Calculated properties

At the PET-OMAD-S (machine-learned potential) level, VMo3C2 [Pc] ((001)-plane biaxial strain: +1%) shows an atomic volume of 11.9 A^3/atom. At the PET-OMat-S+D3(BJ) (machine-learned potential) level, Bi2Te3 (dibismuth tritelluride) [R-3m] ((0001)-plane biaxial strain: +2%) shows an atomic volume of 34.4 A^3/atom. When unstrained Bi2Te3 (R-3m) is measured, the volume is 33.95 Å³/atom (diffraction). At the DFT (LDA) level, W (wolfram) shows an atomic volume of 15.4 A^3/atom. Experimentally, it has a volume of 15.85 Å³/atom (298 K, diffraction). At the DFT (r2SCAN) level, HfSiC2 [P63mc] ((10-10)-plane biaxial strain: +1.5%) shows an atomic volume of 13.4 A^3/atom. According to rev-vdW-DF2, V2Se2Te [R3m] has an atomic volume of 21.1 A^3/atom. At the DFT-PBEsol level, ordered Zr0.5Ti0.5Ge0.5Si0.5O4 [I-4m2] (under 10 GPa pressure) shows an atomic volume of 10.4 A^3/atom. According to DFT-PBEsol, ordered In0.2Ga0.4Al0.4N [Cm] (ε_[001] = +1.6%, uniaxial) has an atomic volume of 11.8 A^3/atom. At the GFN1-xTB (tight binding) level, HfGeSi4N8 [Pm] ((001)-plane biaxial strain: +1.2%) shows an atomic volume of 12.3 A^3/atom. At the DFT (LDA) level, GaAl2P3 [I-4m2] ((100)-plane biaxial strain: +1%) shows an atomic volume of 20.4 A^3/atom. According to DFT (r2SCAN), Hf3NbTi2N6 [C2/m] has an atomic volume of 10.8 A^3/atom. According to optB88-vdW, Zn3S2Se [P3m1] ((0001)-plane biaxial strain: +1.5%) has an atomic volume of 22.0 A^3/atom. According to DFT-PBE, Zn2PbSn [Pm] ((001)-plane biaxial strain: +2%) has an atomic volume of 23.3 A^3/atom. At the PW91 level, AgNaO [P4/mmm] (at 2.5 GPa) shows an atomic volume of 15.4 A^3/atom. As measured, AgNaO (I-4m2) at ambient pressure has a volume of 17.37 Å³/atom (diffraction). At the DFT-PBE level, Li2CuTeS3I [Cm] ((010)-plane biaxial strain: +2%) shows an atomic volume of 25.0 A^3/atom. According to CHGNet 0.3.0 (machine-learned potential), Ta4AlC3 [P63/mmc] (+1.2% biaxial strain in the (0001) plane) has an atomic volume of 12.9 A^3/atom. Measurements on unstrained Ta4AlC3 (P63/mmc) find a volume of 12.64 Å³/atom (293 K, diffraction). At the WC level, RuCu2 [Fm-3m] shows an atomic volume of 15.1 A^3/atom. According to DFT-PBEsol, CrNaO2 [R-3m] (under 10 GPa pressure) has an atomic volume of 11.3 A^3/atom. At the PET-MAD-S 1.6 (machine-learned potential) level, SnGe2HfO8 [Cmm2] shows an atomic volume of 10.8 A^3/atom. At the PET-OMat-S (machine-learned potential) level, NbRuB [P-62m] (-1.5% uniaxial strain along [11-20]) shows an atomic volume of 12.4 A^3/atom. At the PET-MAD-S 1.6 (machine-learned potential) level, Cs2PtH3F3 [Fmm2] shows an atomic volume of 19.6 A^3/atom. According to MS2, Mo [Im-3m] (at 1.5 GPa) has an atomic volume of 15.4 A^3/atom. Experiment gives Mo (Im-3m) at ambient pressure a volume of 15.57 Å³/atom (diffraction). According to DFT-PBE, Pb2OFCl [Cmme] ((001)-plane biaxial strain: +2.4%) has an atomic volume of 22.9 A^3/atom. As measured, unstrained Pb2OFCl (Cmme) has a volume of 20.61 Å³/atom (diffraction). According to PBE+U, Sr5Co2V3O14 [P-3m1] has an atomic volume of 13.8 A^3/atom. According to PET-OMat-S (machine-learned potential), Ti8C5 [R-3m] (at 12 GPa) has an atomic volume of 11.7 A^3/atom.